DFT results

At the MS1 level, dysprosium disilicate (C2/m, #12) shows a max. atomic spin moment ms of 4.792 μB.

At the DFT-HSE06 level, Ca2CoCuN2 (Pmmm, #47) shows a max. atomic spin moment ms of 1.731 μB.

At the r²SCAN+D3(BJ) level, Cl2CuH4O2 (Pmna, #53) shows a max. atomic spin moment ms of 0.659 μB.

At the DFT-HSE06 level, CsI3Ti (P63/mmc, #194) ((10-10) in-plane biaxial strain of +2%) shows a max. atomic spin moment ms of 1.546 μB.

According to DFT-r2SCAN, U3O8 (Cmmm) (+2.25% biaxial strain in the (010) plane) has a max. atomic spin moment ms of 0.778 μB, a strain energy of 66.47 meV atom⁻¹ and a mean in-plane normal stress in the tension-positive convention of 10.10 GPa.

As measured, SrMnO3 (Pm-3m) has an ordered moment of 2.6 μB (for Mn, 77 K, neutron diffraction). At the DFT-HSE06 level, SrMnO3 (R-3c) (spins ferromagnetic) shows a max. atomic spin moment ms of 2.678 μB.

According to DFT-r2SCAN, CrHfF6 (I4/mmm) has a max. atomic spin moment ms of 3.124 μB.

According to DFT (LDA), CrGaMn2O6 (R3, #146) has a max. atomic spin moment ms of 3.677 μB.

At the WC level, CaFeOS (Cmc21) shows a max. atomic spin moment ms of 3.319 μB.

At the DFT-HSE06 level, IrLa6O12 (R-3, #148) (remark: doubtful: the run may have ended in a false, metastable or unconverged electronic or spin state) shows a max. atomic spin moment ms of 0.619 μB and a median photon energy of the optical transitions of 6.485 eV.

According to DFT-PBE, Cd3FeY10 (P63/mmc, #194) has a max. atomic spin moment ms of 0.000 μB.

At the DFT-r2SCAN level, Cl6HgMnNa2 (R3, #146) (↑↓↑↓ spin stacking of (10-11) planes) shows a max. atomic spin moment ms of 4.507 μB and an energy relative to the FM-initialized state of -6.61 meV per Mn atom.

At the revPBE0 level, C4H24Cl2N8NiO8S4 (P-1, #2) shows a max. atomic spin moment ms of 1.708 μB.

According to HSEsol, double perovskite CoFeLa2O6 (R-3, #148) has a max. atomic spin moment ms of 4.118 μB and a median photon energy of the optical transitions of 8.117 eV.

Measurements on CuWO4 (P-1) find an ordered moment of 0.67 μB (for Cu). According to DFT-HSE06, monoclinic wolframite-type copper tungstate (remark: not the ground state) has a max. atomic spin moment ms of 0.790 μB.

At the DFT-HSE06 level, neptunium tribromide (P63/m, #176) ((0001) in-plane biaxial strain of +2.4%) shows a max. atomic spin moment ms of 3.835 μB, a strain energy of 2.902 meV atom⁻¹ and a mean in-plane normal stress in the tension-positive convention of 0.583 GPa.

According to DFT (LDA), CoSn (Pm-3m, #221) (using the CoAl cell parameters) (remark: doubtful) has a max. atomic spin moment ms of 0.000 μB.

According to optB88-vdW+U, C8H12Cl4N4O2V2 (P-1) has a max. atomic spin moment ms of 1.019 μB.

According to DFT-HSE06, O3VZn (C2/c, #15) (in the ferromagnetic phase) has a max. atomic spin moment ms of 1.044 μB.

At the PBEsol+SOC level, Au2LiMn (Fm-3m, #225) (++−− spin pattern) shows a max. atomic spin moment ms of 3.830 μB and a largest absolute orbital contribution to an atom's magnetic moment of 0.019 μB.

According to vdW-DF-cx, MgCrSi4O10 (P4/ncc) has a max. atomic spin moment ms of 3.663 μB.

At the DFT-HSE06 level, Ba3FeTa2O9 (P-3m1) (-1.5% biaxial strain in the (0001) plane) shows a max. atomic spin moment ms of 3.701 μB.

At the DFT-PBEsol level, Na2AlFeO4 (P2/m) shows a max. atomic spin moment ms of 3.859 μB.

At the mBJ level, α-oxygen (O) (under 3 GPa pressure) shows a max. atomic spin moment ms of 0.886 μB.